HfAsNBr₂ (#11); r²SCAN, of the electrons alone; birefringence 0.529; refractive index 2.321
LiYZnPo3 (Cmc21); r²SCAN+rVV10; density-of-states mass of the electrons 1.09 mₑ; electron mass in the lightest direction 0.22 mₑ; electron mass in the heaviest direction 9.55 mₑ; electrons' distance to the next band at their edge 0.24 eV; density-of-states mass of the holes 0.55 mₑ; hole mass in the lightest direction 0.18 mₑ
NaAsS2 (P21/c); DFT-HSE06; theoretical band gap 1.91 eV; vs measured: band gap = 2.23 eV
TiMgSr₃N₄ (#52); r²SCAN with independent particles and HSE06's gap; electronic permittivity by independent particles 5.26; Abbe number 12.9; spread of the onset of absorption between polarisations 0.49 eV; limiting solar efficiency of a film 500 nm thick 3.7 %; absorption coefficient at 589 nm 0.00 per μm
WSbAsO₆ (#7); DFT-r2SCAN; volume 14.2 Å³/atom
Ti₂Ga₅NaO₁₂ (#55); r²SCAN, of the electrons alone, at long wavelengths; refractive index 2.019; birefringence 0.197
Mo₂Ti (#139); isotropic Eliashberg theory in PBEsol; superconducting temperature by isotropic Eliashberg theory 0.0 K
BaRaI₂F₂ (#99); DFT-r2SCAN; static dielectric constant 9.2
NaInSe2 (I-42d); DFT-r2SCAN; volume 30.4 Å³/atom; vs measured: NaInSe2 (R-3m): volume = 23.79 Å³/atom (diffraction)
CoW₅Ti₂ (#123); DFT-r2SCAN; density 14.54 g/cm³; energy above competing phases 44 meV/atom; cohesive energy 6.86 eV/atom; states at Fermi level 0.39 per eV per atom
InAgS₂ (#166); r²SCAN+rVV10, averaged at 300 K; mean hole mass 0.49 mₑ
HfPdSb (Pnma); DFT-r2SCAN; volume 19.3 Å³/atom
PbSb2O6-type SrSb2O6 (P-31m); DFT-r2SCAN; electronic permittivity by r2SCAN 3.24
CoNaRbH₅ (#47); DFT-HSE06; theoretical least direct gap 2.86 eV
VSbO₄ (#33); r²SCAN+rVV10; formation energy -2.11 eV/atom
Ga₂BaSe₄ (#66); r²SCAN+rVV10; lowest optical vibration at Γ 33 cm⁻¹; highest vibration at Γ, with the longitudinal shift 291 cm⁻¹